Q: What does r²SCAN+D3(BJ) give for In3GaSe2S2 in P3m1 (+3% biaxial strain in the (0001) plane, other dimensions held)?
A: The harmonic average of the effective mass of holes over crystal directions is 0.397 mₑ.

Q: What does AM05 give for AuPtFe6 in P4/mmm?
A: The electronic DOS in a window of about ±0.2 eV centered on the Fermi energy is 1.005 states/eV per atom, the spin polarization around the Fermi energy is -62.76 % and the highest spin moment of any atom is 2.622 Bohr magnetons.

Task: estimate the MACE-MPA-0 (machine-learned potential) result for GaSc2YN4 in R-3m (at the lattice parameters of YSc2InN4).
Answer: bulk modulus B 132 GPa

Q: What does PBE+D3(BJ) give for ordered W0.5Mo0.5S2 in P-6m2 (4 GPa)?
A: The frequency of the lowest Γ-point optical mode (negative values denote imaginary frequencies) is 44.55 cm-1, the relative permittivity ε_r (electronic contribution, averaged over directions) is 13.09 and the direction-averaged n(0) is 3.619.

Q: What does PBE+D3(BJ) give for NbS2Cl2 in C2/m (uniaxial [001] strain of -1.2%)?
A: The strain energy per atom is 0.341 meV/atom and the axial stress under uniaxial loading (tensile positive) is -0.273 GPa.

Task: estimate the HSE06 hybrid DFT result for Mn2BaSb2 in I4/mmm (at the lattice parameters of BaMn2As2).
Answer: highest spin moment of any atom 3.884 Bohr magnetons
Experiment gives unstrained Mn2BaSb2 (tetragonal ThCr2Si2-type, I4/mmm) an ordered moment of 3.83 μB (single crystal, for Mn, 6 K, single-crystal neutron diffraction).

Q: What does HSE03 give for ordered Mg0.5Zn0.5Te in P3m1?
A: The calculated bandgap is 2.0 eV.

Task: estimate the PET-OMat-S (machine-learned potential) result for BiGaMn6 in P-6m2.
Answer: bulk modulus B 71 GPa

Q: What does PBEsol+D3(BJ) give for 3R-WS2 in R3m (-2.25% biaxial strain in the (0001) plane)?
A: The average volume per atom is 16 Å3/atom.
Experiment gives unstrained WS2 (R3m) a volume of 17.74 Å³/atom (diffraction).

Task: estimate the DFT-LDA result for SbTaBi2I2 in P-6m2.
Answer: electronic DOS in a window of about ±0.2 eV centered on the Fermi energy 0.687 states/eV per atom

Task: estimate the DFT-LDA result for ordered Si0.5Ge0.25Sn0.25 in P3m1 (uniaxial [0001] strain of +1%).
Answer: average volume per atom 24 Å3/atom

Q: What does SevenNet-l3i5+D3(BJ) (machine-learned potential) give for ordered In0.5Ga0.5Se in R3m?
A: The average volume per atom is 27 Å3/atom.

Q: What does HSE06 hybrid DFT give for ZnHgSeTe in Pmm2?
A: The calculated bandgap is 0.7 eV.

Task: estimate the HSE06@PBE result for SnGe5Te6 in Pm.
Answer: calculated direct band gap 0.440 eV

Q: What does DFT-LDA give for CuCoNb6 in Pm-3 (at the lattice parameters of Mo6CoCu) (remark: doubtful: the average over energy may be far from the value at the Fermi level itself, and can even change the other way)?
A: The electronic DOS in a window of about ±0.2 eV centered on the Fermi energy is 0.899 states/eV per atom.

Task: estimate the MS2 result for a sheet of GeSe (germanium selenide) (+0.75% equibiaxial in-plane strain).
Answer: CBM depth below vacuum 3.4 eV

Task: estimate the r2SCAN meta-GGA result for hexagonal-diamond germanium in P63/mmc ((10-10) plane strained biaxially by +3.6%, remaining dimensions unchanged) (remark: without LO-TO splitting).
Answer: highest optical phonon frequency at Γ 278 cm-1
Experimentally, unstrained Ge (4-layer polytype, P63/mmc) has a highest zone-centre phonon of 299 cm⁻¹ (powder, Raman).

Q: What does rVV10 give for PtZrS4 in C2/m (uniaxial ε_[001] = +1.6%, ε_⊥ = 0)?
A: The average electron effective mass is 0.39 mₑ.

Q: What does GGA-PBE give for In4Ni2Sc5 in Pbam?
A: The highest spin moment of any atom is 0.010 Bohr magnetons.

Q: What does PET-OMAD-S (machine-learned potential) give for FeSeS in Pmn21 ((100) in-plane biaxial strain of -1.2%)?
A: The frequency of the lowest Γ-point optical mode (negative values denote imaginary frequencies) is 163.0 cm-1.

Q: What does GGA-PBEsol give for PbSiC2 in P3m1 (on the lattice of SnSiC2) (remark: without LO-TO splitting)?
A: The highest optical phonon frequency at Γ is 876 cm-1.

Task: estimate the HSE06@PBE result for body-centered tetragonal zinc oxide (3 GPa).
Answer: calculated bandgap 2.6 eV
In experiments on ZnO (phase not stated), the band gap is 3.4 eV (intrinsic, undoped).

Task: estimate the PET-MAD-S 1.6 (machine-learned potential) result for ordered CdS0.5Se0.5 in Cm.
Answer: average volume per atom 27 Å3/atom

Q: What does GGA-PBE give for C15 Co2Ti in Fd-3m?
A: The DOS at E_F is 1.521 states/eV per atom.

Task: estimate the r2SCAN meta-GGA result for ordered Ta1.5Nb1.5Si in R32 (remark: doubtful: it includes the strain energy of another functional's geometry).
Answer: ΔE_f -0.3 eV atom⁻¹

Q: What does PBE+D3(BJ) give for SiPBr in Ima2?
A: The theoretical density is 2.935 g/cm^3, the average distance from each atom to its closest neighbor is 2.260 Å, the cell length a is 5.734 Å, the unit-cell parameter b is 4.908 Å, the c is 11.18 Å and the average of the 2 shortest interatomic distances from the Br site is 2.480 Å.

Task: estimate the GGA-PBEsol result for InAl4P5 in R3m (-1% uniaxial strain along [0001]).
Answer: calculated direct band gap 1.900 eV

Q: What does r2SCAN meta-GGA give for HfTa4C5 (tetratantalum hafnium pentacarbide) in R-3m (remark: doubtful: it includes the strain energy of another functional's geometry)?
A: The ΔE_f is -0.8 eV atom⁻¹.

Task: estimate the GGA-PBEsol result for TiWZr2O8 in Pm (remark: doubtful).
Answer: magnetic moment 0.0 μB/atom

Task: estimate the rVV10 result for PaOBr3 (protactinium oxytribromide) in C2/m.
Answer: frequency of the lowest Γ-point optical mode (negative values denote imaginary frequencies) 27.15 cm-1

Q: What does GGA-PBE give for cubic CaTiO3 in Pm-3m?
A: The average volume per atom is 12 Å3/atom.
Measurements on CaTiO3 (Pnma) find a volume of 11.18 Å³/atom (diffraction).

Task: estimate the r2SCAN meta-GGA result for Y4Sc2InGaN8 in Cm (-1.2% biaxial strain in the (001) plane).
Answer: harmonic average of the effective mass of holes over crystal directions 0.650 mₑ